Computed values

- ZnCdSSe (Pmm2, orthorhombic), P = 1.5 GPa: PBEsol a 3.970 Å, lattice parameter b 4.024 Å, lattice constant c 5.750 Å, density ρ 5.222 g/cc, mean nearest-neighbor separation 2.401 Å, min. Se–1NN distance 2.425 Å
- Al2Ga (C2/c, monoclinic), P = 16 GPa: PBEsol a 4.767 Å, lattice parameter b 8.176 Å, lattice constant c 4.713 Å, density ρ 4.769 g/cc, mean nearest-neighbor separation 2.706 Å, min. Al–1NN distance 2.706 Å
- WSeTe (P-6m2): rev-vdW-DF2 a 3.416 Å, lattice constant c 27.22 Å, density ρ 9.426 g/cc, mean nearest-neighbor separation 2.630 Å, min. Se–1NN distance 2.562 Å, maximum first-shell bond length around selenium 2.570 Å
- α-caesium chloride, (111) in-plane biaxial strain of +1%: PBEsol a 4.080 Å, density ρ 4.117 g/cc, mean nearest-neighbor separation 3.492 Å, min. Cl–1NN distance 3.492 Å, maximum first-shell bond length around chlorine 3.547 Å, lattice strain perpendicular to the (111) planes -0.760 % [experiment: unstrained CsCl (CsCl type, Pm-3m): a = 4.123 Å (298 K); unstrained CsCl (Pm-3m): density 3.97 g/cm³ (288 to 298 K)]
- Al12CoMn (Amm2, orthorhombic): PBE a 8.788 Å, lattice parameter b 7.437 Å, lattice constant c 6.501 Å
- ordered Hf0.4Ti0.6N (C2/m, monoclinic), +2.25% strain applied along the [001] axis: r2SCAN a 10.25 Å, lattice parameter b 3.075 Å, lattice constant c 7.719 Å, density ρ 8.980 g/cc, mean nearest-neighbor separation 2.123 Å, min. Hf–1NN distance 2.142 Å
- InMo4V2O17 (P-3m1, trigonal): PBE+U a 5.520 Å, lattice constant c 14.25 Å
- Ni3C (R-3c): PBE a 4.598 Å, lattice constant c 12.99 Å, density ρ 7.879 g/cc, mean nearest-neighbor separation 1.884 Å [experiment: a = 4.583, c = 12.99 Å (trigonal); Ni3C (trigonal, R-3c): density 7.957 g/cm³]
- InNi2Zr2 (P4/mbm, tetragonal): PBEsol a 7.117 Å, lattice constant c 3.302 Å, density ρ 8.233 g/cc, mean nearest-neighbor separation 2.630 Å
- Al2SnCuS5 (P3m1, trigonal), P = 2 GPa: rev-vdW-DF2 a 3.551 Å, lattice constant c 14.68 Å, density ρ 4.107 g/cc, mean nearest-neighbor separation 2.436 Å, min. Al–1NN distance 2.328 Å, maximum first-shell bond length around aluminum 2.597 Å
- ordered MoS0.5Te1.5 (P-3m1, trigonal): rev-vdW-DF2 a 3.439 Å, lattice constant c 27.29 Å, density ρ 7.209 g/cc, mean nearest-neighbor separation 2.633 Å
- Ca4GeN4 (P2_1/c, monoclinic), (010) in-plane biaxial strain of +3%: r2SCAN a 9.509 Å, lattice parameter b 5.941 Å, lattice constant c 11.44 Å, density ρ 3.314 g/cc, mean nearest-neighbor separation 2.128 Å, min. N–1NN distance 1.893 Å [experiment: Ca4GeN4 (P21/c): a = 9.282, b = 6.043, c = 11.161 Å (on the paper's own axes)]
- In2NAs (Pmn2_1, orthorhombic), (001) in-plane biaxial strain of +3.6%: PBE a 4.007 Å, lattice parameter b 7.310 Å, lattice constant c 6.191 Å, density ρ 5.834 g/cc, mean nearest-neighbor separation 2.336 Å, min. In–1NN distance 2.228 Å
- ordered InP0.5Sb0.5 (R3m, rhombohedral), +0.75% strain applied along the [0001] axis: r2SCAN a 4.394 Å, lattice constant c 21.87 Å, density ρ 5.210 g/cc, mean nearest-neighbor separation 2.638 Å, min. P–1NN distance 2.566 Å, maximum first-shell bond length around phosphorus 2.651 Å
- Pb2SnS2Se (Cm): PBE a 7.407 Å, lattice parameter b 4.253 Å, lattice constant c 10.44 Å, density ρ 6.832 g/cc, mean nearest-neighbor separation 2.863 Å, β angle of the conventional unit cell 90.33 °
- Zn3S2Se (P3m1, trigonal), P = 3 GPa: PBEsol a 3.804 Å, lattice constant c 9.328 Å, density ρ 4.819 g/cc, mean nearest-neighbor separation 2.308 Å
- AlIn2As3 (I-4m2, tetragonal): PBE a 4.261 Å, lattice constant c 18.11 Å, density ρ 4.861 g/cc, mean nearest-neighbor separation 2.586 Å, min. In–1NN distance 2.655 Å, maximum first-shell bond length around indium 2.666 Å
- Cd2AsCl (P3m1, trigonal), (0001) in-plane biaxial strain of +1%: PBE a 4.549 Å, lattice constant c 7.003 Å, density ρ 4.436 g/cc, mean nearest-neighbor separation 2.657 Å, min. Cd–1NN distance 2.570 Å, maximum first-shell bond length around cadmium 2.855 Å
- tetragonal barium iron arsenide (I4/mmm, tetragonal), (001) in-plane biaxial strain of -1.5%: PBE (remark: doubtful) a 3.904 Å, lattice constant c 12.84 Å, density ρ 6.770 g/cc, mean nearest-neighbor separation 2.529 Å, min. Fe–1NN distance 2.314 Å, maximum first-shell bond length around iron 2.314 Å [experiment: unstrained BaFe2As2 (tetragonal ThCr2Si2-type, I4/mmm): a = 3.957, c = 12.969 Å (175 K, neutron powder diffraction)]
- ordered Mg0.75Zn0.25O (Imm2, orthorhombic), -2% strain applied along the [100] axis: PBE a 3.444 Å, lattice parameter b 8.624 Å, lattice constant c 6.138 Å, density ρ 3.685 g/cc, mean nearest-neighbor separation 2.014 Å, min. Mg–1NN distance 2.006 Å
- layered hexagonal aluminium nitride: PBEsol a 3.302 Å, lattice constant c 4.140 Å, density ρ 3.483 g/cc, mean nearest-neighbor separation 1.906 Å [experiment: AlN (2H, P63mc): density 3.26 g/cm³]
- In3P2Sb (P3m1): PBEsol a 4.293 Å, lattice constant c 10.57 Å, density ρ 5.200 g/cc, mean nearest-neighbor separation 2.582 Å, min. P–1NN distance 2.531 Å, maximum first-shell bond length around phosphorus 2.596 Å
- Ti2LaKO6 (P4/mmm, tetragonal): LDA a 3.852 Å, lattice constant c 7.747 Å, density ρ 5.342 g/cc, mean nearest-neighbor separation 2.074 Å, min. La–1NN distance 2.618 Å, maximum first-shell bond length around lanthanum 2.724 Å
- rock-salt lead monotelluride (Fm-3m, cubic), -1.5% strain applied along the [111] axis: PBE a 6.559 Å, density ρ 7.883 g/cc, mean nearest-neighbor separation 3.280 Å, min. Pb–1NN distance 3.280 Å, maximum first-shell bond length around lead 3.280 Å, ⟨ε_⊥⟩ 0.512 % [experiment: unstrained PbTe (Fm-3m): a = 6.46 Å (single crystal, 300 K), density 8.16 g/cm³ (given as specific gravity)]